First-principles data

[r2SCAN+rVV10] HfSnSe₂Te₂ in P3m1, under 1.5 GPa: electronic density of states near the Fermi level (within about 0.2 eV) = 0.153 states/eV per atom
[r²SCAN] FeCoPI, two-dimensional structure (remark: doubtful): WF = 3.06 eV
[r2SCAN+D4] InGaZnO₄ in R3m, biaxially strained by +1.5% in the (11-20) plane: directional harmonic mean hole mass ⟨1/m_h*⟩⁻¹ = 1.208 mₑ
[HSE12s+SOC] HfNb3C2P2 in P3m1: volume per atom = 13.7 Å^3/atom
[MS-B86bl] CB₄Cl₆O in R3m, under 0.5 GPa: average electron effective mass = 2.54 mₑ
[PET-MAD-S 1.6 (machine-learned potential)] ScSiGe in Cmcm: volume per atom = 17.6 Å^3/atom
[RPA@PBEsol] FeCSi in C2/m, no spin (remark: doubtful: it includes the strain energy of another functional's geometry): relative energy vs. the run started from ferromagnetic order = 26.04 meV per Fe atom
[GGA-PBEsol] Fe₅Si in P-3m1, biaxially strained by -1% in the (0001) plane: a = 3.886 Å, length of lattice vector c = 4.842 Å, D_calc = 8.056 g/cm3, average nearest-neighbor distance = 2.383 Å, minimum distance from Fe to its nearest neighbors = 2.381 Å, maximum first-shell bond length around iron = 2.424 Å
[PBEsol+DMFT] CuAl2-type Ta2Ni in I4/mcm: largest paramagnetic-state d-shell local moment at long times = 0.036 μB, maximum equal-time d-shell moment = 1.083 μB, effective mass enhancement = 1.052
[r²SCAN] CuSbF6 in Fm-3m (remark: doubtful): average nearest-neighbor distance = 1.964 Å
[DD-r2SCANH] SeO₂ in P1: calculated band gap = 5.78 eV
[r2SCAN-L] Ti₃Pt₂NiGe₃ in P3m1: volume per atom = 16.8 Å^3/atom
[LAK] vacancy-ordered double perovskite Rb2SeBr6 in Fm-3m, +2.4% uniaxial strain along [111], other dimensions held: directional harmonic mean hole mass ⟨1/m_h*⟩⁻¹ = 1.954 mₑ
[rSCAN] InScTl2Se4 in P2/m: calculated band gap = 0.00 eV
[LAK] TiBi₂FeO₆ in R-3 (remark: doubtful: it includes the strain energy of another functional's geometry): heat of formation = -1.96 eV/atom
[PET-OMat-S (machine-learned potential)] CoPtNi2 in I-4m2: volume per atom = 12.1 Å^3/atom
[PET-OMat-S (machine-learned potential)] Mn₂IrCo₂PdGa₂ in P-4m2: VRH shear modulus G = 70.24 GPa, E_Hill = 184.7 GPa, C11 = 289.7 GPa, C12 = 66.28 GPa, C13 = 141.6 GPa, C33 = 217.5 GPa
[HSE06] W₂VSe₄Te₂ in P3m1 (remark: doubtful): calculated band gap = 0.38 eV
[MACE-MPA-0 (machine-learned potential)] Pb₂Hg₃SSe₄ in R3m: C44 = 7.83 GPa, Poisson's ratio (Hill) = 0.360, polycrystalline longitudinal elastic wave velocity v_l = 2.599 km/s, v_t (polycrystal) = 1.216 km/s, Debye characteristic temperature from elastic data = 130.1 K
[r²SCAN] Au₄In₃Sn₃Sb₂ in R3m, biaxially strained by +0.5% in the (0001) plane: a = 4.676 Å, length of lattice vector c = 47.77 Å, D_calc = 9.539 g/cm3, average nearest-neighbor distance = 2.868 Å, minimum distance from In to its nearest neighbors = 2.816 Å, maximum first-shell bond length around indium = 3.423 Å
[GGA-PBEsol] Pb₃In₂O₆ in I4/mmm: heat of formation = -1.18 eV/atom
[r²SCAN] alpha-Fe2O3 in R-3c, +3.38% shear strain between [11-20] and [0001]: magnetization M = 2.00 μB per atom [experimental value: unstrained Fe2O3 (α (hematite), R-3c): saturation moment per atom = 0.002 μB (in a saturating field, along perpendicular to [111], weak ferromagnetic moment of canted antiferromagnet)]
[GGA-PBEsol] CsK₂AsO₄ in I-42m, uniaxially strained by +1% along [110]: average electron effective mass = 0.43 mₑ
[r²SCAN] double perovskite Ba₂MnWO₆ (remark: not the ground state): VRH shear modulus G = 64.52 GPa, E_Hill = 167.3 GPa, C11 = 199.9 GPa, C12 = 105.5 GPa, C44 = 79.59 GPa, maximum local spin moment = 4.493 μB [experimental value: ordered moment = 4.5 μB (for Mn, give or take 0.1, at 2 K, by neutron diffraction, on a powder)]
[vdW-DF-cx] CuInSn₂O₆ in R3: volume per atom = 12.7 Å^3/atom
[GGA-PBEsol] FeSbO₄ in I4₁md, treated as non-magnetic: volume per atom = 10.3 Å^3/atom
[PBEsol+DMFT] ZrCrSe4 in P2/m: largest paramagnetic-state d-shell local moment at long times = 2.908 μB, maximum equal-time d-shell moment = 3.211 μB
[HSE06] Mg₃HgZnS₅ in R3m, biaxially strained by +1% in the (11-20) plane: volume per atom = 23.0 Å^3/atom
[r²SCAN] Ta₅VRhNi in P1, P1-type order, 58% pairs of dissimilar atoms: electronic density of states near the Fermi level (within about 0.4 eV) = 0.884 states/eV per atom, ΔE vs. Pmm2 order = 3.316 meV per atom
[PBEsol+D3] InS in Pnnm, uniaxially strained by -1.5% along [100]: calculated smallest valence-to-conduction band gap at the same k-point = 1.679 eV [experimental value: unstrained InS (orthorhombic, Pnnm): smallest direct gap = 2.58 eV (single crystal, 10 K, optical absorption)]
[r²SCAN] TaTiSi₃C₅ in Cm, uniaxially strained by -2% along [001]: maximum first-shell bond length around tantalum = 2.068 Å, average strain perpendicular to the loading direction = 0.488 %
[rVV10] C14H8CuAs6O2 in P-1, at 3 GPa: volume per atom = 12.1 Å^3/atom